1. Au6Ag5In, (001)-oriented film, t_film ≈ 12 Å, surface ∥ parent {110}_tet, Cu replacing the outermost Au: PBEsol (remark: doubtful) electronic DOS in a window of about ±0.2 eV centered on the Fermi energy 0.321 states/eV per atom
2. ordered PtIn0.75Ga0.25 [Fmmm]: r²SCAN (remark: doubtful: the cells may differ in a second way, such as a distortion that only some of them made, so their differences needn't come from the stated change) lattice parameter a 6.476 angstrom, lattice parameter b 6.261 angstrom
3. MgVO3 [Cmcm]: HISS (remark: doubtful) calculated largest eigenvalue gap in the neighborhood of the Fermi level 5.478 eV
4. Pd2Au2Al(101) [I4/mmm], slab thickness = 8.6 Å: mBEEF (remark: doubtful: it includes the strain energy of another functional's geometry) surface formation energy 1.36 J m⁻²
5. In3AlPAs3 [Pmm2], substitutional Hg impurity at the Al site (Hg_Al), substituted fraction x = 1/4: PBEsol+D3 calculated HOMO-LUMO gap 0.000 eV
6. MgCd5Te6 [P2], neutral Mg interstitial (Mg_i), 24-atom supercell, referenced to the pure elements: PBEsol (remark: doubtful) defect formation energy 1.37 eV
7. NdSbTe [P4/nmm]: HSE06 magnetic moment per atom 1.00 μB per atom
8. FeCoPdNi(110) [P4mm], slab thickness = 7.2 Å: r²SCAN electronic DOS in a window of about ±0.2 eV centered on the Fermi energy 0.726 states/eV per atom, spin polarisation in the vicinity of the Fermi level -63.40 %, largest on-site spin moment 3.219 Bohr magnetons
9. Cu4O3 [I41/amd], substitutional Be impurity at the Cu site (Be_Cu) (4-fold site), 12.5% Be doping: HSEsol electronic DOS in a window of about ±0.4 eV centered on the Fermi energy 0.000 states/eV per atom, total spin magnetic moment of the cell 3 Bohr magnetons, largest on-site spin moment 0.716 Bohr magnetons
10. KClF6 [R-3], substitutional Br impurity at the Cl site (Br_Cl), substituted fraction x = 1/4: r²SCAN lattice parameter a 7.373 angstrom, lattice constant c 7.125 angstrom, ⟨d⟩ from the doped site to its 6 NNs 1.881 angstrom, lattice volume change on a per-atom basis 1.397 %
11. Hf2Zr3Se7Te3 [P1], substitutional As impurity at the Se site (As_Se) (site 4 of 7), substituted fraction x = 1/14: rev-vdW-DF2 (remark: doubtful: it includes the strain energy of another functional's geometry) energy of substitution 1.62 eV
12. AgInTiS3(010) [Cmcm], slab thickness = 7.6 Å: HISS (remark: doubtful: it includes the strain energy of another functional's geometry) surface formation energy 0.41 J m⁻²
13. Ca2Pd5PtAl4 [Cmmm]: TPSS (remark: doubtful) electronic DOS in a window of about ±0.4 eV centered on the Fermi energy 0.281 states/eV per atom
14. YScInN3 [P2/m]: DD-RSH-CAM+SOC calculated largest eigenvalue gap in the neighborhood of the Fermi level 2.355 eV, calculated HOMO-LUMO gap 2.355 eV
15. Pt2Au(100) [I4/mmm], slab thickness = 8.4 Å: HSE06 electron work function 5.16 eV
16. Ti3Au4Al(100) [I4/mmm], slab thickness = 4.4 Å: PBEsol+SOC magnetic moment per atom 0.36 μB per atom
17. L12 TiRh3: r²SCAN electronic DOS in a window of about ±0.4 eV centered on the Fermi energy 0.836 states/eV per atom
18. Mg5Sc4 [I4/mmm], neutral vacant Mg site (Va_Mg) (next to 8 Mg and 4 Sc), Sc-rich environment, 27 atoms per supercell: r²SCAN defect formation energy 0.96 eV
19. Be2PN3 [Cmc21], substitutional Se impurity at the N site (Se_N) (next to 3 Be and 1 P), substituted fraction x = 1/18: r²SCAN (remark: doubtful: two programs disagree under PBEsol) calculated largest eigenvalue gap in the neighborhood of the Fermi level 1.817 eV
20. CaLa2Ir(11-20) [R-3m], slab thickness = 4.1 Å: PBEsol calculated band gap Eg 0.00 eV
21. CoAsO4 [C2/m]: TASK (remark: doubtful) hole effective mass mh* harmonically averaged over directions 5.023 m₀
22. CaPb4S5 [Immm]: LAK calculated lowest direct band-gap energy E_dir 1.584 eV
23. ordered GeS0.5Se0.5, neutral Ge-on-Se antisite defect (Ge_Se) in a sheet, periodic cell with 32 atoms: EV93 calculated largest eigenvalue gap in the neighborhood of the Fermi level 0.810 eV, calculated HOMO-LUMO gap 0.000 eV
24. NaAgGa2Te4 [I-4]: HSE06 calculated band gap Eg 1.61 eV
25. AgZnPS3O [P1]: r²SCAN me* 0.30 m₀
26. Pd8InSn2 [Immm], (001) surface, 18.2 Å film: r2SCAN+D3(BJ)-ATM electron work function 4.73 eV
27. Y4SnSiS2 [I-4m2]: HSE06 electronic DOS in a window of about ±0.4 eV centered on the Fermi energy 0.164 states/eV per atom, Hill shear modulus 48.59 GPa, isotropic Young's modulus in the Voigt–Reuss–Hill (VRH) scheme 119.2 GPa, max. Γ phonon freq. (computed cell) 287.1 cm^-1, mixing energy relative to Y2SiS and Y2SnS in the I41/amd structure 18.69 meV atom⁻¹, ν_VRH 0.227
28. H4FeO2Br2 [C2/m]: PBEsol+U largest on-site spin moment 3.725 Bohr magnetons
29. cesium iodate(100) [Pmn21], slab thickness = 13.1 Å: r²SCAN calculated band gap Eg 3.71 eV [measured: bulk CsIO3 (R3m): band gap = 4.2 eV (powder)]
30. BaCaMg2P2H2 [Imma]: AM05 (remark: doubtful: it includes the strain energy of another functional's geometry) mixing energy relative to BaMgPH and CaMgPH in the P4/nmm structure 12.64 meV atom⁻¹
31. Ta2VC2 [R-3m], (11-20) surface, 4.6 Å film: r2SCAN+SOC electronic DOS in a window of about ±0.2 eV centered on the Fermi energy 0.720 states/eV per atom
32. rhombohedral BiAlO3: HSE06 calculated largest eigenvalue gap in the neighborhood of the Fermi level 4.092 eV, calculated HOMO-LUMO gap 4.092 eV